{"formula": "scheelite-type barium tungsten oxide", "xc": "DFT-PBEsol", "crystallographic density Dx [g/cm3]": 6.481, "average distance from each atom to its closest neighbor [angstrom]": 1.948, "a [angstrom]": 5.614, "unit-cell edge length c [angstrom]": 12.53, "average distance between W and its 4 nearest neighbours [angstrom]": 1.796, "lab value": "density = 6.35 g/cm³ (tetragonal), a = 5.614, c = 12.715 Å (scheelite, 303 K, X-ray powder diffraction)"}
{"formula": "Lu", "sg": "P63/mmc", "xc": "DFT-PBEsol", "crystallographic density Dx [g/cm3]": 10.56, "average distance from each atom to its closest neighbor [angstrom]": 3.335, "a [angstrom]": 3.444, "unit-cell edge length c [angstrom]": 5.354, "mean bond length between the Lu site and its 12 nearest neighbours [angstrom]": 3.390, "lab value": "density = 9.849 g/cm³ (hcp, 298 K), a = 3.503 Å"}
{"formula": "B1 scandium monophosphide", "xc": "DFT-PBEsol", "crystallographic density Dx [g/cm3]": 3.485, "average distance from each atom to its closest neighbor [angstrom]": 2.625, "a [angstrom]": 5.250, "mean bond length between the P site and its 6 nearest neighbours [angstrom]": 2.625, "lab value": "density = 3.364 g/cm³ (X-ray), a = 5.312 Å (diffraction)"}
{"formula": "niobium diphosphide", "sg": "No. 12", "xc": "DFT-PBEsol", "crystallographic density Dx [g/cm3]": 5.495, "average distance from each atom to its closest neighbor [angstrom]": 2.448, "a [angstrom]": 8.817, "cell parameter along the b axis [angstrom]": 3.239, "unit-cell edge length c [angstrom]": 7.491, "conventional unit cell angle β [°]": 118.9, "lab value": "density = 5.392 g/cm³ (X-ray)"}
{"formula": "V3W", "sg": "Fm-3m", "xc": "DFT-PBEsol", "crystallographic density Dx [g/cm3]": 10.27, "average distance from each atom to its closest neighbor [angstrom]": 2.605, "a [angstrom]": 6.017, "average distance between V and its 8 nearest neighbours [angstrom]": 2.605, "average distance between W and its 8 nearest neighbours [angstrom]": 2.605}
{"formula": "Na7LiS4", "sg": "P-43m", "xc": "DFT-PBEsol", "crystallographic density Dx [g/cm3]": 1.859, "average distance from each atom to its closest neighbor [angstrom]": 2.752, "a [angstrom]": 6.419, "average distance between Li and its 4 nearest neighbours [angstrom]": 2.695, "average distance between Na and its 4 nearest neighbours [angstrom]": 2.793}
{"formula": "orthorhombic platinum monosilicide", "sg": "No. 62", "xc": "DFT-PBEsol", "crystallographic density Dx [g/cm3]": 12.48, "average distance from each atom to its closest neighbor [angstrom]": 2.420, "a [angstrom]": 5.578, "cell parameter along the b axis [angstrom]": 3.603, "unit-cell edge length c [angstrom]": 5.908, "mean bond length between the Pt site and its 10 nearest neighbours [angstrom]": 2.663, "lab value": "density = 12.47 g/cm³ (orthorhombic), a = 5.61, b = 3.6, c = 5.95 Å (powder, X-ray diffraction, on the paper's own axes)"}
{"formula": "Heusler InNi2Sc", "xc": "DFT-PBEsol", "crystallographic density Dx [g/cm3]": 7.775, "average distance from each atom to its closest neighbor [angstrom]": 2.679, "a [angstrom]": 6.186, "mean bond length between the Sc site and its 8 nearest neighbours [angstrom]": 2.679}
{"formula": "CoRh2Al3", "sg": "P-3m1", "xc": "DFT-PBEsol", "crystallographic density Dx [g/cm3]": 7.611, "average distance from each atom to its closest neighbor [angstrom]": 2.507, "a [angstrom]": 4.137, "unit-cell edge length c [angstrom]": 5.088, "average distance between Co and its 8 nearest neighbours [angstrom]": 2.527, "average distance between Rh and its 8 nearest neighbours [angstrom]": 2.542}
{"formula": "NaPb3", "sg": "Pm-3m", "xc": "DFT-PBEsol", "crystallographic density Dx [g/cm3]": 9.382, "average distance from each atom to its closest neighbor [angstrom]": 3.430, "a [angstrom]": 4.850, "mean bond length between the Na site and its 12 nearest neighbours [angstrom]": 3.430, "lab value": "a = 4.888 Å"}
{"formula": "Mo2CSi", "sg": "Pmm2", "xc": "DFT-r2SCAN", "crystallographic density Dx [g/cm3]": 7.504, "average distance from each atom to its closest neighbor [angstrom]": 2.280, "a [angstrom]": 2.939, "cell parameter along the b axis [angstrom]": 3.032, "unit-cell edge length c [angstrom]": 5.761, "avg. 1NN shell distance (Mo site) [angstrom]": 2.223}
{"formula": "AsB3N4", "sg": "No. 215", "xc": "DFT-PBEsol", "crystallographic density Dx [g/cm3]": 4.443, "average distance from each atom to its closest neighbor [angstrom]": 1.680, "a [angstrom]": 3.938, "mean bond length between the As site and its 4 nearest neighbours [angstrom]": 1.926}
{"formula": "AgIr2Y3", "sg": "No. 164", "xc": "DFT-PBEsol", "crystallographic density Dx [g/cm3]": 10.35, "average distance from each atom to its closest neighbor [angstrom]": 2.954, "a [angstrom]": 4.849, "unit-cell edge length c [angstrom]": 5.981, "average distance between Ir and its 8 nearest neighbours [angstrom]": 2.969, "average distance between Ag and its 8 nearest neighbours [angstrom]": 2.995}
{"formula": "AlIn3P4", "sg": "No. 215", "xc": "DFT-PBEsol", "crystallographic density Dx [g/cm3]": 4.280, "average distance from each atom to its closest neighbor [angstrom]": 2.445, "a [angstrom]": 5.771, "average distance between In and its 4 nearest neighbours [angstrom]": 2.538, "average distance between Al and its 4 nearest neighbours [angstrom]": 2.389}
{"formula": "LiNaNb2O6", "sg": "No. 146", "xc": "DFT-PBEsol", "crystallographic density Dx [g/cm3]": 4.352, "average distance from each atom to its closest neighbor [angstrom]": 1.962, "a [angstrom]": 5.273, "unit-cell edge length c [angstrom]": 14.82, "average distance between Li and its 6 nearest neighbours [angstrom]": 2.239, "average distance between Na and its 6 nearest neighbours [angstrom]": 2.358}
{"formula": "CNbZr", "sg": "No. 160", "xc": "DFT-PBEsol", "crystallographic density Dx [g/cm3]": 7.149, "average distance from each atom to its closest neighbor [angstrom]": 2.205, "a [angstrom]": 3.212, "unit-cell edge length c [angstrom]": 15.30, "mean bond length between the Nb site and its 3 nearest neighbours [angstrom]": 2.168}